compound, symmetry, case, expt., theory, remark, result
NiFe3Li4O8, R-3m, -, -, WC, -, magnetization M 0.33 μB per atom
SnCdO3, R32, +1.5% biaxial strain in the (0001) plane, "unstrained SnCdO3 (perovskite type, Pnma): density = 7.615 g/cm³ (X-ray cell volume)", PBEsol, -, unit cell dimension a 5.650 angstrom; unit cell dimension c 14.19 angstrom; ρ 7.090 g cm⁻³; ⟨d_NN⟩ 2.122 angstrom; shortest bond length from Cd to its first coordination sphere 2.208 angstrom; d_max from Cd to its first coordination shell 2.487 angstrom
ZnHg2SSe2, Cm, -, -, PBE, -, calculated energy gap 0.00 eV
HfTaC2, Cm, -2% biaxial strain in the (001) plane, -, r2SCAN, doubtful, strain energy E_s 21.17 meV atom⁻¹
CdScInO4, R3m, "+3% uniaxial strain along [0001], other dimensions held", -, PBE0, -, calculated energy gap 3.11 eV
rhombohedral double perovskite TaBiBa2O6, -, -, "TaBiBa2O6 (R-3): band gap = 3.2 eV (film, 40 nm, optical absorption)", HSE06@PBE, -, calculated energy gap 3.68 eV
Ti4FeMnO8, F-43m, -, -, PBE, doubtful: it includes the strain energy of another functional's geometry, E_form -2.41 eV per atom
NbSiC2, R3m, -, -, MACE-MPA-0 (machine-learned potential), -, G_Hill 67.80 GPa; Hill Young's modulus E_H 177.9 GPa; elastic tensor component C11 252.9 GPa; elastic tensor component C12 103.4 GPa; elastic tensor component C13 112.5 GPa; elastic tensor component C33 254.9 GPa
In4PAsSb2, Aem2, -, -, SevenNet-0 (machine-learned potential), -, G_Hill 13.16 GPa; Hill Young's modulus E_H 35.63 GPa; highest phonon frequency at q = 0 for the cell used in the calculation 275.9 cm-1; relative energy E_rel (reference: I-4 ordering) 0.115 meV atom⁻¹
marcasite-type OsP2, -, -, "volume = 14.45 Å³/atom (120 K, diffraction)", PBE, -, average volume per atom 15.0 Å³ per atom
BeSeO4, I-4, -, "BeSeO4 (phase not stated): formation enthalpy = -892.4 kJ/mol, or -1.542 eV/atom (298 K)", PBEsol, -, E_form -1.39 eV per atom
Co6MoTa, P4/mmm, -, -, PBE, -, D(E) averaged from about 0.2 eV below to about 0.2 eV above E_F 0.922 states/eV per atom; spin polarization P close to the Fermi level 9.87 %; maximum atom-resolved spin moment 0.247 Bohr magnetons
Al8Te3Se3S2, Pm, -, -, PBE+D3, doubtful: it includes the strain energy of another functional's geometry, E_form -0.59 eV per atom
MnP-type WP, Pnma, -0.5% uniaxial strain along [100], "unstrained WP (Pnma): band gap = 0 eV (a metal, no gap)", r2SCAN, -, calculated energy gap 0.00 eV
HfZnCu2Se4, I-4, -2% uniaxial strain along [001], -, PBEsol, -, unit cell dimension a 5.671 angstrom; unit cell dimension c 11.12 angstrom; ρ 6.381 g cm⁻³; ⟨d_NN⟩ 2.419 angstrom; shortest bond length from Se to its first coordination sphere 2.397 angstrom; d_max from Se to its first coordination shell 2.522 angstrom
Heusler InAg2Li, -, +1% uniaxial strain along [111], -, SCAN, -, D(E) averaged from about 0.2 eV below to about 0.2 eV above E_F 0.268 states/eV per atom; average band velocity magnitude at E_F 12.90 10⁵ m/s